| formula | symmetry | system | experiment | functional | remark | result |
|---|---|---|---|---|---|---|
| orthorhombic Mn$_{4}$O$_{6}$PbSr | Cmmm | - | - | DFT-PBE | - | net magnetic moment μ 1.27 μB per atom |
| Re1 S2 Ta1 Te2 | P3m1, no. 156 | -0.75% equibiaxial strain in (0001) | - | PBE+D3(BJ) | - | a-axis lattice constant 3.369 Å; cell length c 12.55 Å; ρ$_{calc}$ 9.242 g/cc; nearest-neighbor distance averaged over all atoms 2.530 Å; minimum first-shell coordination distance d$_{min}$ of Ta 2.457 Å; maximum first-shell bond length around tantalum 2.767 Å |
| rhombohedral IrNiSi$_{4}$ | R-3m | - | - | MACE-MPA-0 (machine-learned potential) | - | volume per atom 14.6 Å³/atom |
| orthorhombic FeMnNiPt | Pmmm | -1.2% isotropic strain within the (001) plane | - | DFT (LDA) | - | net magnetic moment μ 0.00 μB per atom |
| tetragonal KNbO$_{2}$S | P4mm | +4.5% isotropic strain within the (001) plane | - | DFT-PBE | without LO-TO splitting | maximum zone-center phonon frequency (no LO-TO splitting) 456 1/cm |
| rhombohedral AsBBiP | R3m | - | - | PET-OMAD-S (machine-learned potential) | - | volume per atom 21.3 Å³/atom |
| rhombohedral Sb | R-3m | +1% biaxial strain in the (0001) plane | unstrained Sb (rhombohedral beta-phase (grey arsenic type), R-3m): highest zone-centre phonon 149.2 cm⁻¹ (Raman spectroscopy) | SevenNet-0 (machine-learned potential) | without LO-TO splitting | maximum zone-center phonon frequency (no LO-TO splitting) 132 1/cm |
| GaCN2 | P63/mmc | - | - | revPBE | doubtful: it includes the strain energy of another functional's geometry | formation energy per atom 0.25 eV/atom |
| trigonal Al$_{2}$Au$_{3}$Cu$_{2}$Sn$_{2}$ | P3m1 | - | - | DFT-PBE | - | density of states within about 0.2 eV of the Fermi energy 0.318 states/eV per atom |
| half-Heusler FeSbTa | F-43m | - | - | DFT-PBE | - | elastic stiffness constant C$_{44}$ 75.74 GPa; isotropic Poisson ratio (VRH) 0.283; aggregate compressional wave velocity V$_{P}$ 5.104 km/s; polycrystalline transverse sound velocity 2.810 km/s; Debye temperature from elastic wave velocities 358.4 K |
| monoclinic Ge$_{2}$NiPd | P2$_{1}$/m | -3% isotropic strain within the (001) plane | - | SevenNet-l3i5 (machine-learned potential) | - | volume per atom 15.1 Å³/atom |
| orthorhombic S$_{3}$W | Cmce | - | - | DFT-PBEsol | - | harmonic mean of the directional hole effective masses 0.435 m₀ |
| tetragonal MoN$_{2}$Ti | P4/mmm | - | - | DFT-PBEsol | without LO-TO splitting | maximum zone-center phonon frequency (no LO-TO splitting) 524 1/cm |
| hexagonal GeHfO$_{4}$ | P6$_{3}$mc | ordering with P3m1 symmetry, 100% of pairs unlike | GeHfO4 (I41/a): volume 10.34 Å³/atom (diffraction) | r2SCAN+rVV10 | - | volume per atom 25.1 Å³/atom |
| tetragonal AsCs$_{2}$I$_{6}$Li | P4/mmm | - | - | DFT-PBEsol | - | density of states within about 0.2 eV of the Fermi energy 0.347 states/eV per atom |
| orthorhombic ordered Hf$_{0.5}$Ti$_{0.5}$Si | Cmmm | 10 GPa | - | DFT-r2SCAN | - | density of states within about 0.2 eV of the Fermi energy 0.420 states/eV per atom |
| Nb3IrSi4 | Pm | - | - | PET-OMat-S (machine-learned potential) | - | bulk modulus K 187 GPa |
| orthorhombic ordered CdS$_{0.5}$Se$_{0.5}$ | Pmc2$_{1}$ | - | - | DFT-r2SCAN | - | energy difference ΔE with respect to the Cm ordered configuration -2.488 meV per atom |
| hexagonal CuSe | - | +1.5% isotropic strain within the (0001) plane | - | DFT-PBE | - | density of states within about 0.4 eV of the Fermi energy 0.394 states/eV per atom; elastic strain energy 4.710 meV per atom; average in-plane stress (tensile positive) 2.464 GPa |
| SnSi5 | Imm2 | at 1.5 GPa | - | optB86b-vdW | - | volume per atom 22.0 Å³/atom |
| rock-salt InN | Fm-3m | ε = +1.5% along [001], all other strain components zero | - | DFT-r2SCAN | - | lowest Γ-point phonon frequency excluding acoustic modes (imaginary reported as negative) 228.3 1/cm |
| tetragonal CP$_{4}$Zr$_{4}$ | I4/mmm | -0.75% isotropic strain within the (001) plane | - | DFT-PBEsol | - | a-axis lattice constant 4.551 Å; cell length c 20.38 Å; ρ$_{calc}$ 3.941 g/cc; nearest-neighbor distance averaged over all atoms 2.432 Å; minimum first-shell coordination distance d$_{min}$ of Zr 2.276 Å; maximum first-shell bond length around zirconium 2.531 Å |
| Ba2PbSn3O9 | P4/mmm | at 7.5 GPa | - | DFT-PBE | doubtful | harmonic mean of the directional hole effective masses 1.452 m₀ |
| PbCdSSe | Pmm2 | on the lattice of PbMgSSe | - | DFT-PBE | - | nearest-neighbor distance averaged over all atoms 2.723 Å; mean distance between the cadmium site and the 2 closest atoms 2.577 Å |
| Cd5ZnS5Se | P3m1 | at 0.5 GPa | - | DFT-PBE | without LO-TO splitting | maximum zone-center phonon frequency (no LO-TO splitting) 288 1/cm |
| anti-CdCl2-type Cs$_{2}$O | R-3m | 4 GPa | Cs2O (R-3m) at ambient pressure: smallest direct gap 2.2 eV (powder, 4.2 K, optical absorption) | RPBE | - | calculated minimum direct band gap 2.593 eV |
| orthorhombic ordered Al$_{0.75}$In$_{0.25}$P | Amm2 | atomic ordering with Imm2 symmetry | - | MACE-MPA-0 (machine-learned potential) | - | formation energy per atom -0.51 eV/atom |
| tetragonal Ba$_{2}$N$_{4}$ScV | P4mm | -3.6% (100) biaxial strain, out-of-plane dimension fixed | - | PET-OMAD-S (machine-learned potential) | - | elastic strain energy 29.65 meV per atom; average in-plane stress (tensile positive) -8.940 GPa |
| trigonal Cd$_{3}$MgTe$_{6}$Zn$_{2}$ | P3m1 | - | - | PBEsol+D3 | - | average electron effective mass 0.09 m₀ |
| In3Ga2AlSb6 | C222 | - | - | DFT-PBEsol | - | bulk modulus K 46 GPa |
| GeS | - | two-dimensional crystal, isotropic in-plane strain of -1% | - | DFT-PBE | - | ionization potential (IP) 4.93 eV |
| rhombohedral C$_{4}$GeSi$_{3}$Sn$_{2}$ | R3m | 1.5 GPa | - | optB88-vdW | - | volume per atom 14.9 Å³/atom |